First-principles data

Q: What does SevenNet-l3i5 (machine-learned potential) give for a neutral Al-on-Ru antisite in RuNiAl2 (Fm-3m) (32-atom cell, from the pure elements)?
A: The formation energy is 1.4 eV.

Task: estimate the r2SCAN result for a boron-on-nitrogen substitution (next to 4 Hf and 2 Ti) in HfTi2N3 (hafnium titanium nitride) (I4/mmm) (1 in every 15 substituted).
Answer: substitution energy 3.2 eV

Task: estimate the r2SCAN result for SrSnP (P4/nmm).
Answer: volume 29 Å³/atom

Q: What does PBEsol give for the (11-20) surface of ZnSiN2 (P3m1) (4.6 Å film)?
A: The electron affinity is 4.5 eV.

Task: estimate the PBE result for the (100) surface of WMoN2 (Imm2) (8.6 Å film).
Answer: surface energy 1.8 J/m2

Task: estimate the PET-MAD-S 1.6 (machine-learned potential) result for corundum-type indium sesquioxide.
Answer: volume 13 Å³/atom
Measurements on In2O3 (R-3c) find a volume of 12.61 Å³/atom (diffraction).

Q: What does SevenNet-l3i5 (machine-learned potential) give for GaAlAsSb (P3m1)?
A: The bulk modulus is 54 GPa.

Task: estimate the revTPSS result for a (11-20) slab of InAlSb2 (indium aluminum antimonide) (R3m) (9.1 Å thick film).
Answer: ionization potential 4.8 eV

Q: What does WC give for the (11-20) surface of InGaSb2 (P3m1) (4.5 Å film) (remark: doubtful: it includes the strain energy of another functional's geometry)?
A: The surface energy is 0.4 J/m2.

Q: What does AM05 give for a (1 0 0) slab of HfNb3Ti2C6 (hafnium niobium titanium carbide) (C2/m) (13.3 Å thick film) (remark: doubtful: it includes the strain energy of another functional's geometry)?
A: The surface energy is 1.9 J/m2.

Task: estimate the PBE+D3(BJ) result for a neutral F interstitial in Bi2Se3 (Pnma) (40-atom cell, Bi-rich).
Answer: formation energy -2.0 eV

Q: What does r2SCAN give for a (1 0 0) slab of Z phase (NbCrN) (7.5 Å thick film) (remark: doubtful: the cells may be in different spin or electronic states, so their differences needn't come from the stated change)?
A: The density of states within about 0.2 eV of the Fermi level is 0.482 states/eV per atom.